{"formula": "triclinic CaSi₂O₂(OH)₆", "sg": "P1", "xc": "r2SCAN+rVV10", "formation energy [eV per atom]": -2.02}
{"formula": "orthorhombic LiCuFe₂TeS₃", "sg": "P222₁", "xc": "r2SCAN", "formation energy [eV per atom]": -0.62}
{"formula": "monoclinic Cs₂BaSrCl₆", "sg": "P2₁/c", "case": "ISPIN = 1", "xc": "r2SCAN", "formation energy [eV per atom]": -2.63}
{"formula": "hexagonal Ho₅Tl₃", "sg": "P6₃/mcm", "xc": "PBEsol", "formation energy [eV per atom]": -0.36}
{"formula": "tetragonal Cu₂Ni₂MnF₁₀", "sg": "P4₂/mnm", "xc": "HSE06", "formation energy [eV per atom]": -2.30}
{"formula": "monoclinic NiMo₂O₆", "sg": "C2/m", "xc": "r2SCAN+U", "formation energy [eV per atom]": -1.71}
{"formula": "rhombohedral Cs₆OTeBr₂", "sg": "R3", "xc": "r2SCAN+rVV10", "formation energy [eV per atom]": -1.51}
{"formula": "ThClF3", "sg": "Cmcm", "xc": "HSE06", "formation energy [eV per atom]": -3.75}
{"formula": "hexagonal RbKTe₂", "sg": "P-62m", "xc": "r2SCAN", "formation energy [eV per atom]": -1.02}
{"formula": "NbBeC", "sg": "P-6m2", "xc": "r2SCAN", "formation energy [eV per atom]": -0.25}
{"formula": "(SOCl2)(POCl3)", "sg": "P1", "xc": "r2SCAN+D4", "formation energy [eV per atom]": -1.00}
{"formula": "hexagonal sodium peroxide", "sg": "P-62m", "xc": "PBE", "formation energy [eV per atom]": -1.05, "expt.": "formation enthalpy = -504.6 kJ/mol for Na2O2 (298 K)"}
{"formula": "rhombohedral SmZn₃As₄", "sg": "R3m", "xc": "r2SCAN", "formation energy [eV per atom]": -0.55}
{"formula": "monoclinic CrTiF₅", "sg": "C2/c", "xc": "r2SCAN+U", "formation energy [eV per atom]": -3.25}
{"formula": "monoclinic K₃ZnPH₂", "sg": "Cm", "xc": "r2SCANh", "formation energy [eV per atom]": -0.36}
{"formula": "tetragonal Pb(PF₆)₂", "sg": "P-4m2", "xc": "r2SCAN+rVV10", "formation energy [eV per atom]": -2.79}
{"formula": "Li2ZrV2O5", "sg": "P-1", "xc": "r2SCAN", "formation energy [eV per atom]": -2.68}
{"formula": "hexagonal Dy₃CoGaSe₇", "sg": "P6₃", "xc": "r2SCAN", "formation energy [eV per atom]": -1.53}
{"formula": "monoclinic CaY₂Se₄", "sg": "P2/m", "xc": "HSEsol", "formation energy [eV per atom]": -2.18}
{"formula": "triclinic SiNHCl₇", "sg": "P1", "xc": "r2SCAN+D4", "formation energy [eV per atom]": -0.70}
{"formula": "monoclinic Pd₂CrO₅", "sg": "C2/m", "xc": "r2SCAN", "formation energy [eV per atom]": -1.05}
{"formula": "KAgLa2Se4", "sg": "R-3m", "xc": "r2SCAN", "formation energy [eV per atom]": -1.78}
{"formula": "cubic K₂HgMnF₆", "sg": "Fm-3m", "xc": "r2SCAN", "formation energy [eV per atom]": -2.57}
{"formula": "hexagonal Y₃Ni₁₃B₂", "sg": "P6/mmm", "xc": "PBE", "formation energy [eV per atom]": -0.43}
{"formula": "orthorhombic Na₂FeO(PO₄)", "sg": "Pbcn", "xc": "r2SCAN", "formation energy [eV per atom]": -2.18}
{"formula": "orthorhombic ZrPtGe", "sg": "Pnma", "xc": "r2SCAN+rVV10", "formation energy [eV per atom]": -1.08}
{"formula": "trigonal NaCuZnS₂", "sg": "P3m1", "xc": "PBE", "formation energy [eV per atom]": -0.71}
{"formula": "hexagonal HfMn₂", "sg": "P6₃/mmc", "xc": "r2SCAN", "formation energy [eV per atom]": -0.19, "expt.": "formation enthalpy = -0.21 eV per atom (give or take 0.021, by direct synthesis calorimetry)"}
{"formula": "Ba3LaSb3", "sg": "R3c", "xc": "r2SCAN", "formation energy [eV per atom]": -1.40}
{"formula": "tetragonal Be₃(SO₄)₂Cl₂", "sg": "I-4", "xc": "HSE06", "formation energy [eV per atom]": -1.81}
{"formula": "monoclinic CrTi₂O₆", "sg": "C2/c", "xc": "PBE", "formation energy [eV per atom]": -2.62}
{"formula": "orthorhombic Sc₂MgAu₄Ga₂", "sg": "Amm2", "xc": "r2SCAN", "formation energy [eV per atom]": -0.67}